{"compound": "OsRuZr8", "space_group": "P-1, no. 2", "method": "BEEF-vdW", "average volume per atom [Å³ per atom]": 20.9}
{"compound": "TiV6Mo5", "space_group": "Cmmm", "method": "HSE06", "remark": "doubtful: it includes the strain energy of another functional's geometry", "formation enthalpy [eV per atom]": -0.09}
{"compound": "ZrTiO4 (zirconium titanate)", "space_group": "P-421m, no. 113", "system": "(100) face, t_film = 9.4 Å", "method": "HSE12", "remark": "doubtful: it includes the strain energy of another functional's geometry", "surface energy per unit area [J/m2]": 0.96}
{"compound": "K2InGaS4", "space_group": "Pc", "method": "HSE06", "remark": "doubtful: it includes the strain energy of another functional's geometry", "energy relative to the composition-weighted average of KInS2 and KGaS2 in their Pna21 forms [meV/atom]": 0.210}
{"compound": "AgAuSn", "space_group": "F-43m, no. 216", "system": "neutral gold on the tin site, 24-atom supercell", "method": "AM05", "density of states N(E) averaged over approximately EF ± 0.4 eV [states/eV per atom]": 0.373}
{"compound": "AlGa2Sr", "space_group": "Pnma, no. 62", "system": "(110) face, t_film = 9.1 Å", "method": "HISS", "work function φ [eV]": 3.52}
{"compound": "Co4Ir6MoRu", "space_group": "P-1, no. 2", "method": "PBEsol", "net magnetic moment μ [Bohr magnetons per atom]": 0.27}
{"compound": "TiO2-II", "space_group": "Pbcn", "system": "Rh substituting for Ti, 1 in 8", "method": "HSE06", "calculated maximum gap around the Fermi energy [eV]": 1.670, "calculated HOMO-LUMO gap [eV]": 1.670, "net μ_spin per cell [μ_B]": 1, "highest spin moment of any atom [μ_B]": 0.603, "expt.": "TiO2 (Pbcn): band gap 3.18 eV (powder, nanostructure, valence-loss EELS and UV-VIS diffuse reflectance)"}
{"compound": "Cl5ILi4Tl2", "space_group": "I-42m, no. 121", "method": "r2SCAN", "electron effective mass [m0]": 0.61}
{"compound": "SnV2", "space_group": "I4/mmm, no. 139", "system": "(101) face, t_film = 6.1 Å", "method": "PBEsol", "work function φ [eV]": 3.66}
{"compound": "SSeW", "space_group": "Pnma, no. 62", "system": "two-dimensional structure, 2-layer stack", "method": "HISS", "electron affinity [eV]": 3.66}
{"compound": "GeS2SiY4", "space_group": "I-4m2, no. 119", "system": "(100) face, t_film = 8.5 Å", "method": "r²SCAN+SOC", "density of states N(E) averaged over approximately EF ± 0.2 eV [states/eV per atom]": 0.171}
{"compound": "Cu6Pt", "space_group": "R-3m, no. 166", "system": "neutral platinum vacancy, 28-atom supercell", "method": "SG4", "density of states N(E) averaged over approximately EF ± 0.4 eV [states/eV per atom]": 0.321}
{"compound": "EuHg", "space_group": "Pm-3m, no. 221", "system": "(110) face, t_film = 10.7 Å", "method": "HISS", "remark": "doubtful: it includes the strain energy of another functional's geometry", "surface energy per unit area [J/m2]": 0.55}
{"compound": "IrZr", "space_group": "Cmcm, no. 63", "system": "(001) face, t_film = 8.6 Å", "method": "r2SCAN", "surface energy per unit area [J/m2]": 2.17}
{"compound": "GaGe2Si13W8", "space_group": "Imm2, no. 44", "system": "far configuration", "method": "r2SCAN", "remark": "doubtful: the reference from which the result counts may be unsound", "energy of the pair relative to the two isolated defects [eV]": 0.284}